When unstrained PbSe (Fm-3m) is measured, the Young's modulus is 65.2 GPa (300 K, ultrasonic pulse-echo), the C12 is 19.3 GPa (300 K), the C44 is 15.91 GPa (298 K) and the Poisson's ratio is 0.291 (isotropic average of measured elastic constants). When unstrained PbSe (clausthalite, Fm-3m) is measured, the shear modulus is 25.9 GPa. When unstrained PbSe (rock salt, Fm-3m) is measured, the C11 is 123.7 GPa (298 K).
Q: What does GGA-PBEsol give for cubic PbSe (space group Fm-3m, No. 225) (using the PbS cell parameters)?
A: The modulus of rigidity (Hill average) is 36.02 GPa, the polycrystalline Young's modulus (Hill) is 94.24 GPa, the single-crystal elastic constant C11 is 212.2 GPa, the single-crystal elastic constant C12 is 16.83 GPa, the single-crystal elastic constant C44 is 15.65 GPa and the ν (Hill average) is 0.308.

Q: What does EAM (force field) give for rhombohedral NiAgCu2 (space group R-3m, No. 166)?
A: The atomic volume is 13.4 Å3/atom.

Q: What does rev-vdW-DF2 give for monoclinic ordered Sn0.625Ge0.375O (space group Cm, No. 8) (external pressure of 0.5 GPa)?
A: The d_max from O to its first coordination shell is 2.419 Å and the volume change is -1.991 %.

Experiment gives ZnAl2O4 (cubic, Fd-3m) a formation enthalpy of -2071.1 kJ/mol (298 K).
Q: What does AM05 give for tetragonal ZnAl2O4 (space group I4/mmm, No. 139) (remark: doubtful: it includes the strain energy of another functional's geometry)?
A: The heat of formation is -1.41 eV per atom.